DFT results

Calculations on epsilon-InSe (P6̄m2) with mBEEF yield a calculated band-gap energy of 1.0 eV. As measured, it has a band gap of 1.31 eV (4 K, near-band-edge photoluminescence peak).

With HSE06 hybrid DFT, we obtain for orthorhombic In₃AgAu₂Y₂Ca (Ima2) a calculated band-gap energy of 0.0 eV.

With vdW-DF2, we obtain for Pb2SnHg2Te5 (R3m) a calculated band-gap energy of 0.0 eV.

With GGA-PBEsol, we obtain for orthorhombic CuCoRu₂Nb₄ (Amm2) a calculated band-gap energy of 0.0 eV.

Calculations on orthorhombic InPSTe₂ (Imm2) (at 1 GPa) with GGA-PBEsol (remark: doubtful: it relaxed to a cell whose proportions differ from the given one's by over 8%) yield a calculated band-gap energy of 0.0 eV.

With r2SCAN meta-GGA, we obtain for rhombohedral SnMn₂ZnO₆ (R3) (magnetic ordering: ferromagnetic) a calculated band-gap energy of 0.4 eV.

Calculations on α-V₂O₅ (Pmmn) (+4.5% [001]/[010] shear strain) with HSE06 hybrid DFT (remark: doubtful: it relaxed to a cell whose proportions differ from the given one's by over 8%) yield a calculated band-gap energy of 3.6 eV. Measurements on unstrained V2O5 (Pmmn) find a band gap of 2.2 eV.

With HSE06 hybrid DFT, we obtain for rhombohedral Tl₂LaNaI₆ (R3) a calculated band-gap energy of 4.1 eV.

Calculations on cubic HgAgCr₄Se₈ (F4̄3m) (collinear uudd ordering) with HISS yield a calculated band-gap energy of 0.0 eV.

With r2SCAN+rVV10, we obtain for tetragonal Mg₂Ge₅ZnO₈ (P4mm) (at 1 GPa) a calculated band-gap energy of 0.3 eV.

Calculations on LuAu2 (P6/mmm) (+3.6% uniaxial strain along [0001]) with HSE06 hybrid DFT yield a calculated band-gap energy of 0.0 eV.

Calculations on tetragonal CaCu₂GeSe₄ (I4̄2m) with r2SCAN meta-GGA yield a calculated band-gap energy of 1.0 eV.

Calculations on tetragonal Rh₄Fe₃Si (I4/mmm) with HSE06 hybrid DFT yield a calculated band-gap energy of 0.0 eV.

Calculations on monoclinic C₂Sb₂O₆S₂ (C2/c) (at 6 GPa) with HSE06+D3(BJ) yield a calculated band-gap energy of 2.5 eV.

Calculations on monoclinic C₆H₄BrNO₃ (P2₁/c) (at 3 GPa) with optB88-vdW yield a calculated band-gap energy of 1.4 eV.

With HSE06 hybrid DFT, we obtain for rhombohedral Be₃Zn₄Se₃Te₄ (R3m) a calculated band-gap energy of 1.9 eV.

With rSCAN, we obtain for orthorhombic IrSiP (Pmn2₁) (remark: doubtful: the gap is so narrow that the bands may be crossed or inverted) a calculated band-gap energy of 0.1 eV.

Calculations on MgIr2Se6 (Cmmm) with DFT-LDA yield a calculated band-gap energy of 0.0 eV.

With HSE06+D3(BJ), we obtain for monoclinic C₄HN₅ (P2₁/c) (at 6 GPa) a calculated band-gap energy of 4.8 eV.

With GW (G0W0 from PBEsol), we obtain for cubic In₃MgCo (Pm3̄m) a calculated band-gap energy of 0.0 eV.

With HSE06 hybrid DFT, we obtain for orthorhombic InCr₅V₆ (Immm) a calculated band-gap energy of 0.0 eV.

Calculations on tetragonal ZrSnO₃ (P4mm) (under uniaxial strain of -1% in the [110] direction) with GGA-PBEsol yield a calculated band-gap energy of 1.2 eV.

With HSE06 hybrid DFT, we obtain for rhombohedral BiBa₂AsO₆ (R3̄) (fixed Ba₂BiSbO₆ cell) (remark: doubtful) a calculated band-gap energy of 2.4 eV.

With r2SCANh, we obtain for triclinic ZnLi₂Br₂I₂ (P1) (under uniaxial strain of -1% in the [010] direction) a calculated band-gap energy of 4.6 eV.

Calculations on monoclinic C₆H₂Cl₂Te₄ (P2₁/c) with HSE06+D3(BJ) (remark: doubtful) yield a calculated band-gap energy of 0.5 eV.

With GGA-PBEsol, we obtain for Cd6S2SeTe3 (P3m1) (+2% uniaxial strain along [0001], other dimensions held) a calculated band-gap energy of 0.0 eV.

Calculations on rhombohedral YbOCl (R3̄m) (under uniaxial strain of -3% in the [112̄0] direction, other dimensions fixed) with HSE06+D3 (remark: 4f levels left out) yield a calculated band-gap energy of 6.1 eV.

Calculations on Zn3InGaSe6 (R3) with HSE06 hybrid DFT yield a calculated band-gap energy of 2.0 eV.

Calculations on trigonal Zr₂HfS₄Se₂ (P3̄m1) with HSE06+D3(BJ) yield a calculated band-gap energy of 1.2 eV.

Calculations on HoCo3B2 (P6/mmm) with HISS yield a calculated band-gap energy of 0.0 eV.

Calculations on cubic MoSrS₃ (Pm3̄m) (at 6 GPa) with WC yield a calculated band-gap energy of 0.0 eV.

Calculations on trigonal Pb₃Cl₄Br₂ (P3̄m1) with SCAN+rVV10 yield a calculated band-gap energy of 3.2 eV.